Calculated properties

HSE06@PBE run on ZnO [F-43m], +3% biaxial strain in the (111) plane finished: theoretical smallest direct gap = 2.274 eV [experimental value: unstrained ZnO (zinc blende, F-43m): band gap = 3.27 eV]
DFT (PBE) run on trigonal ZnMgO2 [P3m1], +0.75% equibiaxial strain in (0001) finished: theoretical smallest direct gap = 1.822 eV [experimental value: ZnMgO2 (alloy, P63mc): band gap = 4.5 eV (film)]
HSEsol run on rhombohedral ZnMgSe2 [R-3m], +1% equibiaxial strain in (0001) finished: theoretical smallest direct gap = 1.470 eV
HSE06@PBE run on cubic BiLi2Na [Fm-3m] finished: theoretical smallest direct gap = 1.169 eV